Formula & Space group & Case & measured & Theory & Remark & Result \\
\hline
SrGaSnH & P3m1 & - & volume 22.59 Å³/atom (diffraction) & DFT (PBE) & - & volume 23 Å³ per atom \\
L12 YIn3 & - & - & - & DFT (PBEsol) & without LO-TO splitting & highest zone-center phonon 168 cm⁻¹ \\
InAlO3 & R3c & (0001) plane strained biaxially by +1% & - & DFT (PBE) & doubtful & hole mass (harmonic mean over directions) 3.237 m_e \\
Ge6SSe3Te2 & Pm & - & - & HSE06@PBE & - & theoretical band gap 0.5 eV \\
ZrTi6N7 & C2/m & (001) plane strained biaxially by -0.8% & - & PET-OMAD-S (machine-learned potential) & - & energy relative to the unstrained cell 1.859 meV/atom; mean in-plane stress, positive in tension -3.883 GPa \\
Ti2ZrCN2 & I4/mmm & - & - & DFT (r2SCAN) & - & density of states within about 0.2 eV of the Fermi level 0.379 states/eV per atom \\
W3S5Se & - & freestanding sheet, +2.25% uniaxial strain along the shortest lattice vector, other dimensions fixed & - & DFT (r2SCAN) & doubtful & electron affinity 4.0 eV \\
RbLiMn3O6 & C2 & - & - & r²SCAN+rVV10 & - & largest spin moment on one atom 3.680 μB \\
In2AlN3 & P-3m1 & - & - & WC & - & theoretical smallest direct gap 0.986 eV \\
ordered Ta0.5Nb0.5C & P-6 & - & - & DFT (LDA) & - & density of states within about 0.4 eV of the Fermi level 0.569 states/eV per atom \\
RuNiSi & F-43m & - & - & DFT (PBE) & - & formation energy 0.1 eV per atom \\
PbHf2SiO8 & P2 & on the lattice of SnHf2SiO8 & - & MS2 & doubtful & hole mass (harmonic mean over directions) 1.657 m_e \\
ordered Sn0.5Si0.5O2 & P2_1 & (010) plane strained biaxially by +1%, remaining dimensions unchanged & - & rigid-ion Morse (force field) & doubtful: it relaxed to a cell whose proportions differ from the given one's by over 8% & energy relative to the unstrained cell 0.392 meV/atom; mean in-plane stress, positive in tension 0.398 GPa \\
RuMoCN & P-6m2 & - & - & DFT (r2SCAN) & doubtful: it includes the strain energy of another functional's geometry & formation energy 0.2 eV per atom \\
HfGeO4 & Pmmm & - & HfGeO4 (I41/a): bulk modulus 242 GPa (high-pressure angle-dispersive powder X-ray diffraction) & DFT (PBE) & - & bulk modulus 199 GPa \\
Ti4Nb4C5 & Cm & +2.4% biaxial strain in the (001) plane & - & DFT (PBEsol) & - & longest distance from Ti to its first shell of neighbours 2.189 Å; strain normal to the (001) plane -1.829 % \\